Simulation summary

formula & symmetry & case & functional & result & observed \\
\hline
CuPt-ordered Ga2AsP & - & (11-20) surface & r²SCAN+rVV10 & surface energy 0.9 J/m2 & - \\
rhombohedral Ag2Te3 & #166 & - & r2SCAN & magnetic moment 0.0 μB/atom & - \\
cubic RuTaP & #216 & - & r²SCAN, without spin-orbit coupling, at 300 K & density-of-states mass of the electrons 0.63 mₑ; density-of-states mass of the holes 2.61 mₑ & - \\
monoclinic CdCu2GeSeS3 & #8 & - & r2SCAN & density 4.92 g/cm³; energy above competing phases 14 meV/atom; cohesive energy 3.51 eV/atom & - \\
hexagonal GaZnTm & #186 & - & anisotropic Eliashberg theory in r²SCAN & superconducting temperature by anisotropic Eliashberg theory in r2SCAN 0.0 K & - \\
cubic RuMgHoH6 & #216 & - & r²SCAN with the coupling to phonons & Sommerfeld coefficient γ in r2SCAN 13.23 mJ/(mol K²) & - \\
monoclinic Al10Si2O19 & #6 & - & r²SCAN, quasi-harmonic to first order & mean linear thermal expansion at 300 K by r2SCAN 2.9 10⁻⁶/K; mean linear thermal expansion from 300 to 1000 K by r2SCAN 4.5 10⁻⁶/K; mean Grüneisen parameter at 300 K by r2SCAN 0.42; thermal pressure coefficient at 300 K by r2SCAN 0.97 MPa/K & - \\
monoclinic Se5S & #5 & - & r²SCAN+D4 & shear modulus 9 GPa; Young's modulus 24 GPa & - \\
NiNb2O6 & P42/mnm & (210) surface & r²SCAN+U & surface energy 1.2 J/m2 & - \\
diaspore (AlO(OH)) & Pnma & - & r2SCAN & shear modulus 121 GPa; Young's modulus 289 GPa & shear modulus = 117.2 GPa (by Brillouin spectroscopy, on a single crystal) \\
trigonal Al33Ga2Au5Ag5N35 & #156 & wavelength: 555, thickness: 200 & r²SCAN, from the optical spectrum & plasma energy of the free electrons 2.82 eV & - \\
Ta9W & R-3m & - & r2SCAN & magnetic moment 0.0 μB/atom & - \\